Computed values

Compound  Space group  System  Functional  Remark  Calculated band gap [eV]  measured
tetragonal LaAu2Zn2  I4/mmm, no. 139  uniaxial strain ε = +0.5% along [001]  r2SCAN meta-GGA  -  0.00  -
hexagonal magnesium carbodiimide  P63/mmc, no. 194  applied [1-100]–[0001] shear of +6.75%  HSE06 hybrid DFT  -  5.06  -
L1₂-ordered Pt3Ag  -  uniaxial strain ε = -1.6% along [001]  v2-sregTM  -  0.00  -
orthorhombic Na2GeBr4  Cmmm, no. 65  lattice fixed to that of Na2SnBr4  HSE06 hybrid DFT  -  3.40  -
cubic Rb3OI  Pm-3m, no. 221  -  HSE06 hybrid DFT  -  1.67  -
monoclinic Al2Se5  C2/m, no. 12  [010] axis strained by -3%, remaining dimensions unchanged  HSE06+D3(BJ)  doubtful: the k-points may have missed a band edge, or a crossing of bands  2.10  -
α-rhombohedral elemental boron  -  biaxial ε∥ = +2.4%, (0001) plane  HISS  -  2.78  unstrained B (β (rhombohedral), R-3m): band gap 1.6 eV
tetragonal Al6PAs5  P-4m2, no. 115  at 1 gigapascals  PBEsol+D3  -  1.23  -
chalcopyrite silver aluminium diselenide  -  -  r2SCANh+SOC  -  2.38  band gap 2.55 eV (chalcopyrite)
Al5AsSb4  Imm2  on the lattice of Ga5AsSb4  r2SCAN meta-GGA  -  1.26  -
CoC2N2S2  C2/m  at 0.5 GPa  PBE0  doubtful: the run may have ended in a false, metastable or unconverged electronic or spin state  2.46  CoC2N2S2 (C2/m) at ambient pressure: band gap 3.2 eV (powder, diffuse reflectance)
tetragonal W2Ru3Al  P4/mmm, no. 123  lattice fixed to that of Ti2Ru3Al  HSE12s+SOC  -  0.00  -
cubic YCu5  F-43m, no. 216  -  HSE06 hybrid DFT  -  0.00  -
monoclinic Cs4H4TeS3  Cm, no. 8  -  HSE06 hybrid DFT  -  2.19  -
MgZnSe2  P-4m2  at 2 GPa  r2SCAN meta-GGA  -  2.57  -
tetragonal K2CdGeSe4  I-42m, no. 121  -  B1WC  -  2.79  -